When Fe₂Ni₂Pt [P4/m] is calculated with PBE, the cell volume per atom is 12 A^3/atom.
We ran PBE on K2FeF5 [C2/m] and found that its cell volume per atom is 16 A^3/atom. In experiments on K2FeF5 (C2/m), the volume is 15.10 Å³/atom (296 K, diffraction).
We ran r²SCAN on CoSb3 [Im-3] and found that its cell volume per atom is 23 A^3/atom. Experiment gives it a volume of 23.05 Å³/atom (diffraction).
We ran r²SCAN on ellisite (Tl₃AsS₃) and found that its cell volume per atom is 28 A^3/atom. As measured, Tl3AsS3 (R3m) has a volume of 26.41 Å³/atom (diffraction).
We ran r2SCAN+rVV10 on Pb2MnO2(AsO4) [P21/m] and found that its cell volume per atom is 15 A^3/atom.
We ran r²SCAN on Ta₂CrOs [Fm3̄m] and found that its cell volume per atom is 15 A^3/atom.
When CoSe [P3̄m1] is calculated with r²SCAN, the cell volume per atom is 22 A^3/atom. In experiments on CoSe (P63/mmc), the volume is 15.12 Å³/atom (diffraction).
When CsHgAs [P63/mmc] is calculated with HSEsol, the cell volume per atom is 34 A^3/atom.
When La₅Bi₃ [P6₃/mcm] is calculated with PBE, the cell volume per atom is 35 A^3/atom.
When ordered Ta₀.₅Nb₀.₅S₂ [Pm] is calculated with optB86b-vdW, the cell volume per atom is 19 A^3/atom.
We ran PBE on IrSn [Pm3̄m] and found that its cell volume per atom is 18 A^3/atom. In the lab, IrSn (P63/mmc) shows a volume of 19.05 Å³/atom (diffraction).
When ScAsO4 [Cmmm] is calculated with PBE, the cell volume per atom is 11 A^3/atom.
When CsFeUO₅ [P3̄m1] is calculated with r2SCAN+U, the cell volume per atom is 18 A^3/atom.
When Tl2Lu3AsTe4 [R-3m] is calculated with r2SCAN+rVV10, the cell volume per atom is 31 A^3/atom.
We ran r²SCAN on Cs₃LuCl₆ [I4/m] and found that its cell volume per atom is 38 A^3/atom.
When Gd6CoCuIn [Immm] is calculated with r²SCAN, the cell volume per atom is 27 A^3/atom.
When Ge₂RuI₆ [C2/m] is calculated with r²SCAN, the cell volume per atom is 36 A^3/atom.
We ran PBE on Li₃Ca₄Zn₅ [P6̄m2] and found that its cell volume per atom is 22 A^3/atom.
We ran HSE06 on SrCuScSe₃ [Cmcm] and found that its cell volume per atom is 23 A^3/atom.
When Li₃NbO₄ [P6₃/mmc] is calculated with r²SCAN, the cell volume per atom is 10 A^3/atom. When Li3NbO4 (C2/m) is measured, the volume is 9.39 Å³/atom (20 K, diffraction).
When AgHgMnCl5 [Cc] is calculated with r2SCAN+rVV10, the cell volume per atom is 24 A^3/atom.
We ran r2SCAN+rVV10 on CoTaTe [R3̄m] and found that its cell volume per atom is 21 A^3/atom.
When Mg₃N₂ [P6₃/mmc] is calculated with r²SCAN, the cell volume per atom is 13 A^3/atom.
When NiI₂ [Fd3̄m] is calculated with r2SCAN+rVV10, the cell volume per atom is 29 A^3/atom.
We ran r2SCAN+rVV10 on KVAs [P4/nmm] and found that its cell volume per atom is 25 A^3/atom.
When Y₃Zn₁₁ [Immm] is calculated with r²SCAN, the cell volume per atom is 17 A^3/atom.
We ran r²SCAN on LiEuOTe [P4/nmm] and found that its cell volume per atom is 21 A^3/atom.
We ran r2SCAN+D4 on SbPH₃Cl₃ [P2₁/m] and found that its cell volume per atom is 21 A^3/atom.
We ran r²SCAN on LuFe4Ge2 [Pnnm] (no spin) and found that its cell volume per atom is 13 A^3/atom.
When Ag4P2O7 [P1] is calculated with r²SCAN, the cell volume per atom is 14 A^3/atom.
We ran r²SCAN on Zr5Pb3Se [P63/mcm] and found that its cell volume per atom is 22 A^3/atom.
When Tl₃TaS₄ [P4̄3n] is calculated with r2SCAN+rVV10, the cell volume per atom is 32 A^3/atom. Experimentally, Tl3TaS4 (I-43m) has a volume of 28.20 Å³/atom (diffraction).